AlRhTa2O8 (space group Imm2); PBE (remark: doubtful); electron effective mass m* 0.66 m_0
NiPdSi$_{2}$ (space group No. 31), (010)-oriented surface, 16.1 Å film; PBEsol; average nearest-neighbor distance ⟨d$_{NN}$⟩ 2.330 Å; extent of the slab's atomic coordinates along the surface normal 14.90 Å; minimum atomic pair distance r$_{min}$ 2.251 Å
ZnCu$_{5}$S$_{4}$Te$_{2}$ (space group No. 156), substitutional bismuth on the tellurium site (5-fold site), 1 in 6; PBE; DOS within ~0.4 eV of E$_{F}$ 0.401 states/eV per atom
PdRbCsBr$_{3}$Cl$_{3}$ (space group No. 5); PET-OMAD-S+D3(BJ) (machine-learned potential); formation energy -1.31 eV atom⁻¹
GeSi$_{3}$ (space group No. 146), substitutional gallium on the germanium site (site 2 of 3), 1 in 6; PET-OMAD-S (machine-learned potential); substitutional energy 0.36 eV
wurtzite CdSe (space group P63mc); bond-order (force field); mean atomic volume 27.6 Å³/atom [experimental value: volume 28.05 Å³/atom (diffraction)]
Na2BrF (space group P4/mmm); r²SCAN; harmonic mean of the directional hole effective masses 1.327 m_0; NaF–NaBr mixing energy (Fm-3m endmembers as reference) 228.2 meV/atom
PtZrSe$_{2}$Te$_{2}$ (space group No. 6), 2D slab, 1 layer; PBE+D3(BJ); cleaving energy 0.59 J m-2
KCo2SbAs (space group I4mm), (100) surface, 3.8 Å film; PBEsol; surface energy σ 1.07 J m-2
NbLiS$_{3}$ (space group No. 161), (11-20)-oriented surface, 6.3 Å film; HSE06@PBE; EA 4.46 eV
ZnSe, (110)-oriented surface, 6.1 Å film; PBE; surface energy σ 0.35 J m-2 [experimental value: surface energy 0.6 J/m² ((110) face, fracture energy, fracture experiments)]
GaS (space group No. 187), 2D slab, 1 layer; HSE06@PBE; EA 3.45 eV